How well do first-principles methods describe vacancy-ordered double perovskite Rb2TeBr6?

Lattice constant a: lab: 10.713 Å (X-ray diffraction); 10.774 Å (synchrotron powder X-ray diffraction) | calculated: PBE 11.1 Å; PBE+D3 10.78 Å; MS2 10.87 Å; HSE06 11 Å; PBE0 10.99 Å; rVV10 10.76 Å; AM05 11.02 Å; r2SCAN 10.86 Å; PBEsol 10.71 Å; RPBE 11.63 Å; LDA 10.43 Å; revPBE+D3 10.84 Å; vdW-DF-cx 10.74 Å; r2SCAN+D4 10.79 Å
Band gap: lab: 2.07 eV (optical gap, powder, UV-visible absorption edge) | calculated: HSE06, on the r2SCAN+rVV10 structure 2.41 eV; r2SCANh, on the r2SCAN+rVV10 structure 2.48 eV; B3LYP 3.12 eV; mBJ, on the r2SCAN+rVV10 structure 2.33 eV; LDA 1.58 eV; r2SCANh 2.61 eV; DD-r2SCANH 3.54 eV; GW (G₀W₀@PBE) 3.21 eV; optB86b-vdW 1.79 eV; GLLB-SC 3.32 eV; HSE06 with spin-orbit coupling, on the r2SCAN+rVV10 structure 2.33 eV; PBEsol+D3 1.61 eV; PBE 2.05 eV; PBE0 3.32 eV
Bulk modulus: lab: 15.25 GPa (powder, synchrotron X-ray diffraction to 6.8 GPa); 15.2 GPa (by x-ray diffraction under pressure, on a powder) | calculated: MACE-MPA-0 (machine-learned potential) 9.26 GPa; PBEsol 12.85 GPa; r2SCAN+rVV10 16.8 GPa; PBE 9 GPa